Compound & Space group & Case & lab value & Method & Remark & Calculated smallest direct gap [eV] \\
\hline
cubic AgRbCsAsCl6 & F-43m, #216 & cell parameters taken from CsRbAgSbCl6 & - & hybrid DFT (HSE06) & - & 3.282 \\
monoclinic Ge2Bi2Se5 & Cm, #8 & - & - & GLLB-SC & - & 0.971 \\
MoSSe & - & 2D sheet & - & hybrid DFT (HSE06) & - & 2.034 \\
tetradymite-type Bi2SeTe2 & - & - & band gap 0.3 eV (n-type) & DFT (LDA) & doubtful: the gap is so narrow that the bands may be crossed or inverted & 0.053 \\
rhombohedral ScYO3 & R32, #155 & - & - & GW (G0W0 from PBE) & - & 6.428 \\
WMoTe4 & P-6m2 & -0.8% biaxial strain in the (0001) plane & - & DFT-PBE & - & 0.963 \\
tetragonal InLiF2 & P4/mmm, #123 & - & - & HSE06@PBE & - & 1.443 \\
monoclinic InSc4YN6 & Cm, #8 & (100) in-plane biaxial strain of +2%, no out-of-plane cell relaxation & - & hybrid DFT (HSE06) & - & 1.684 \\
rhombohedral AlYO3 & R-3c, #167 & (0001) in-plane biaxial strain of +2%, no out-of-plane cell relaxation & - & DFT (LDA) & - & 4.910 \\
tetragonal TaLi2SbO6 & P4/m, #83 & - & - & DFT (r2SCAN) & - & 3.086 \\
trigonal ZnMgO2 & P3m1, #156 & at p = 5 GPa & ZnMgO2 (alloy, P63mc): band gap 4.5 eV (film) & DFT-PBEsol & - & 1.781 \\
trigonal WSeTe & P-3m1, #164 & - & - & DFT (LDA) & - & 1.345 \\
AlBNP & P-6m2 & at 1 GPa & - & LDA (VWN) & - & 0.663 \\
monoclinic K6S2HCl & C2, #5 & - & - & DFT-PBEsol & - & 2.252 \\
rhombohedral TiSc2BaO6 & R32, #155 & - & - & DFT-PBE & - & 2.298 \\
BiSbSeTe2 & - & 2D sheet & - & hybrid DFT (HSE06) & - & 1.437 \\
HfTiZr2O8 & P-1 & +3% biaxial strain in the (001) plane & - & optB88-vdW & - & 2.473 \\
rhombohedral Ga3InO6 & R3, #146 & - & In0.5Ga1.5O3 (alloy, monoclinic beta-Ga2O3 type (dominant), C2/m): band gap 4.55 eV (film) & PBE0@PBE & - & 4.638 \\
skippenite (Bi2Se2Te) & - & - & Bi2Se2Te (alloy, R-3m): band gap 0.25 eV (ARPES at 10-80 K) & rVV10 & - & 0.453 \\
rhombohedral GaYO3 & R-3c, #167 & - & - & GW (G0W0 from PBE) & - & 5.409 \\
CsAlO2 & Fd-3m & - & - & HSE06@PBE & - & 6.230 \\
HfWO5 & Pm & at 5 GPa & - & hybrid DFT (HSE06) & - & 2.831 \\
YTlO3 & R32 & on the lattice of YInO3 & - & DFT (LDA) & - & 1.538 \\
trigonal AlIn2P2As & P3m1, #156 & - & - & GW (G0W0 from PBE) & - & 1.264 \\